DFT results

SnGeSi2O8 (P1)
functional: rigid-ion Morse (force field)
average volume per atom: 17 Å3/atom

orthorhombic IrSi
functional: PBEsol
average volume per atom: 14 Å3/atom
experiment: volume = 13.99 Å³/atom (diffraction)

rock-salt VC (Fm-3m)
functional: SCAN
average volume per atom: 9 Å3/atom
experiment: volume = 9.14 Å³/atom (diffraction)

SrH2GeO4 (I-42d)
functional: SevenNet-l3i5 (machine-learned potential)
average volume per atom: 12 Å3/atom